DFT results

cubic perovskite BaFeO$_3$, (001) in-plane biaxial strain of +0.5% | MACE-MPA-0 (machine-learned potential) | volume per atom: 13.1 Å3/atom; vs experiment: unstrained BaFeO3 (R3m): volume 13.08 Å³/atom (293 K, diffraction)
SnSi5C6 in P3m1, -3% uniaxial strain along [0001] | SevenNet-l3i5 (machine-learned potential) | E$_{strained}$ − E$_{unstrained}$: 13.02 meV/atom | applied uniaxial stress (σ > 0 for tension): -12.24 GPa
GaIn$_2$P$_3$ in No. 44 | MACE-MPA-0 (machine-learned potential) (remark: without LO-TO splitting) | maximum zone-center phonon frequency (no LO-TO splitting): 332 cm⁻¹
CoCuO$_6$Sr$_2$ in No. 123 | PBE | magnetic moment per atom: 0.31 μB/atom
PtPd2NiGe4 in Pm | AM05 (remark: doubtful: it includes the strain energy of another functional's geometry) | formation energy per atom: -0.46 eV per atom
MgFeO3 in R-3, +4.5% biaxial strain in the (0001) plane | BLYP | magnetic moment per atom: 0.40 μB/atom
STeW in No. 164, 15% unlike-species pairs, P$\bar{3}$m1 ordering | PBE+D3(BJ) | formation energy per atom: -0.43 eV per atom
BiInGa2O6 in R-3, R-3 order with 100% unlike pairs | SevenNet-l3i5 (machine-learned potential) | speed of sound (shear waves, polycrystal): 2.642 km s⁻¹ | Θ$_D$ (elastic): 382.1 K
Al$_3$As$_2$BP$_2$ in No. 25 | PBE | computed direct band gap: 0.681 eV
N$_4$V$_3$Zr in No. 221 | PBEsol | DOS near E$_F$ (about ±0.2 eV): 0.825 states/eV per atom | Hill shear modulus: 173.3 GPa | polycrystalline Young's modulus (Hill): 437.8 GPa | elastic constant C$_{12}$: 135.9 GPa | elastic constant C$_{44}$: 132.2 GPa | Poisson's ratio from the Hill-averaged bulk and shear moduli: 0.263
ordered Ga$_{0.75}$Al$_{0.25}$N in No. 156 | r²SCAN | wavenumber of the lowest-lying optical phonon at the Brillouin zone centre (negative if imaginary): 111.1 cm⁻¹
InLiO in No. 123 | r²SCAN | volume per atom: 13.3 Å3/atom